Relaxed structures from a DFT study of interstitial Ta in GaSb (F-43m)

They can include metastable forms and reference structures, such as a clean host or a free molecule. Learned potentials proposed many of the starting structures, and made any amorphous part.

A periodic cell (Ga27Sb27Ta, charge +3, net moment 2 μB), relaxed in DD-RSH-CAM:
55
Lattice="9.157 0 -9.157 0 9.157 -9.157 9.157 9.157 0" pbc="T T T"
Ga 18.302 18.302 -18.303
Sb 10.656 10.68 -16.792
Sb 13.738 13.726 -16.797
Sb 16.782 16.808 -16.781
Ga 9.159 6.146 -15.285
Ga 12.172 9.176 -15.276
Sb 10.686 7.633 -13.722
Sb 7.606 10.722 -13.718
Sb 13.721 10.729 -13.729
Sb 10.655 13.731 -13.715
Ta 13.72 13.67 -13.731
Sb 16.8 13.736 -13.732
Sb 13.73 16.853 -13.719
Ga 9.118 9.15 -12.266
Ga 9.156 3.027 -12.163
Ga 12.204 6.109 -12.203
Ga 6.14 6.197 -12.153
Ga 15.276 9.176 -12.176
Ga 12.065 12.18 -12.057
Sb 10.683 4.59 -10.686
Sb 13.726 7.633 -10.689
Sb 4.571 10.721 -10.687
Sb 16.792 10.678 -10.659
Sb 7.615 13.75 -10.68
Sb 13.716 13.732 -10.65
Sb 10.667 16.808 -10.668
Sb 7.659 7.667 -10.627
Sb 10.607 10.585 -10.612
Ga 15.283 6.146 -9.152
Ga 6.021 9.152 -9.17
Ga 6.131 3.027 -9.137
Ga 12.162 3.033 -9.15
Ga 9.144 6.05 -9.149
Ga 3.008 6.144 -9.138
Ga 12.262 9.151 -9.124
Ga 9.146 12.263 -9.148
Sb 10.633 7.656 -7.665
Sb 7.681 10.585 -7.687
Sb 7.607 4.589 -7.608
Sb 4.565 7.631 -7.604
Sb 13.717 10.716 -7.609
Sb 10.678 13.742 -7.615
Ga 6.241 12.179 -6.223
Ga 6.131 0.039 -6.128
Ga 9.143 3.033 -6.127
Ga 3.053 3.085 -6.085
Ga 6.089 6.109 -6.089
Ga 12.164 6.21 -6.133
Ga 9.172 9.15 -6.035
Sb 4.567 4.604 -4.568
Sb 7.605 7.635 -4.571
Sb 10.683 10.718 -4.579
Ga 3.004 0.04 -3.006
Ga 6.085 3.088 -3.049
Ga 9.139 6.148 -3.012

A periodic cell (Ga27Sb27Ta, charge +1), relaxed in DD-RSH-CAM:
55
Lattice="9.157 0 -9.157 0 9.157 -9.157 9.157 9.157 0" pbc="T T T"
Ga 12.22 12.238 -18.282
Sb 10.691 10.71 -16.786
Sb 13.844 13.701 -16.763
Sb 16.801 16.823 -16.793
Ga 12.219 9.216 -15.245
Ga 12.194 15.285 -15.178
Sb 10.704 7.625 -13.761
Sb 13.779 10.826 -13.775
Ta 13.745 13.707 -13.762
Sb 16.778 13.705 -13.821
Sb 7.625 10.699 -13.729
Sb 10.587 13.724 -13.678
Sb 13.724 16.921 -13.729
Ga 9.121 9.1 -12.264
Ga 15.256 9.213 -12.221
Ga 18.292 12.226 -12.215
Ga 15.171 15.273 -12.216
Ga 12.07 12.253 -12.072
Ga 9.13 15.293 -12.143
Sb 10.693 4.574 -10.692
Sb 7.609 7.571 -10.718
Sb 13.768 7.622 -10.704
Sb 10.674 10.543 -10.677
Sb 4.573 10.72 -10.674
Sb 16.789 10.707 -10.688
Sb 7.638 13.719 -10.655
Sb 10.666 16.825 -10.667
Sb 13.677 13.727 -10.591
Ga 9.157 0.04 -9.151
Ga 9.151 6.072 -9.166
Ga 6.04 9.084 -9.22
Ga 9.196 12.168 -9.191
Ga 6.121 3.037 -9.145
Ga 12.269 9.102 -9.128
Ga 6.15 15.278 -9.143
Ga 12.143 15.294 -9.128
Sb 7.742 10.481 -7.745
Sb 7.62 4.581 -7.623
Sb 4.553 7.633 -7.605
Sb 10.712 7.566 -7.633
Sb 13.729 10.7 -7.628
Sb 10.657 13.72 -7.635
Ga 6.339 12.119 -6.312
Ga 6.131 0.038 -6.132
Ga 9.141 3.034 -6.123
Ga 3.052 3.069 -6.103
Ga 6.099 6.104 -6.099
Ga 9.224 9.077 -6.051
Ga 9.148 15.276 -6.14
Sb 4.576 4.586 -4.576
Sb 7.61 7.632 -4.559
Sb 10.671 10.714 -4.582
Ga 3.055 6.105 -3.052
Ga 3.009 0.055 -3.013
Ga 6.105 3.069 -3.049
